According to DFT (PBE), CoFe2Ni2Pt5 in P4mm, #99 (-0.5% biaxial strain in the (100) plane) has a net spin moment of 1.07 μB/atom.
At the LAK level, iron monoantimonide (FeSb) in Cmcm, #63 shows a net spin moment of 0.00 μB/atom.
According to DFT (r2SCAN), CrTe in Fm-3m has a net spin moment of 2.00 μB/atom. As measured, CrTe (hexagonal pyrrhotite structure, P63/mmc) has a saturation moment per atom of 1.2 μB (0 K).
According to DFT (PBE), SrCaRu2O6 in I-42m has a net spin moment of 0.35 μB/atom.
According to DFT (PBE), FeNi3Pt in I4mm, #107 has a net spin moment of 0.97 μB/atom.
At the DFT (r2SCAN) level, AuCoCuIn in F-43m, #216 shows a net spin moment of 0.41 μB/atom.
At the DFT (PBEsol) level, a 2D slab of LaNdSe6 shows a net spin moment of 0.36 μB/atom.
At the DFT (LDA) level, L10 FeNi (+0.75% uniaxial strain along [001]) shows a net spin moment of 1.59 μB/atom. Experimentally, unstrained Fe0.5Ni0.5 (alloy, Fm-3m) has a saturation moment per atom of 1.69 μB (experimental value quoted from Swartzendruber et al.).
According to DFT (PBEsol), GdZnPb in P63/mmc has a net spin moment of 2.38 μB/atom.
According to DFT (PBE), O2PbSeV in P4/mmm, #123 has a net spin moment of 0.22 μB/atom.
At the DFT (r2SCAN) level, FLiO15V6 in Amm2, #38 shows a net spin moment of 0.00 μB/atom.
According to DFT (PBEsol), AuTi in Pmma, #51 (at 9 GPa) has a net spin moment of 0.17 μB/atom.
At the LAK level, Co2IrNi in P3m1, #156 shows a net spin moment of 1.33 μB/atom.
At the DFT (r2SCAN) level, Co7Ni in Pmm2, #25 shows a net spin moment of 1.62 μB/atom.
At the DFT (PBE) level, iron dichloride (FeCl2) in C2/m, #12 (on the lattice of MnCl2) shows a net spin moment of 0.00 μB/atom. Experiment gives unstrained FeCl2 (R-3m) a saturation moment per atom of 1.467 μB (single crystal, in a saturating field, 4.2 K, saturation magnetisation above the metamagnetic transition).
According to hybrid DFT (HSE06), O8VWZr2 in Cmmm, #65 (-0.5% biaxial strain in the (001) plane) has a net spin moment of 0.25 μB/atom.
At the DFT (r2SCAN) level, O17Sr8V4 in Imm2, #44 shows a net spin moment of 0.07 μB/atom.
At the DFT (r2SCAN) level, HfO8V3 in Pmmm, #47 shows a net spin moment of 0.25 μB/atom.
At the DFT (PBE) level, Ni2PdPt in P2/m, #10 shows a net spin moment of 0.53 μB/atom.
According to DFT (LDA), MnIrIn2 in Fm-3m (at 3 GPa) has a net spin moment of 0.92 μB/atom.
At the AM05 level, LuFeTe3 in Pm-3m (on the lattice of LaFeTe3) (remark: doubtful) shows a net spin moment of 0.61 μB/atom.
At the DFT (PBEsol) level, CCr3Hf2N4 in R-3m, #166 (on the lattice of Hf2Ti3CN4) shows a net spin moment of 0.79 μB/atom.
At the DFT (r2SCAN) level, Ba4Mo2O12V in C2/m, #12 shows a net spin moment of 0.05 μB/atom.
According to DFT (r2SCAN), Co5N8 in F-43m, #216 has a net spin moment of 0.17 μB/atom.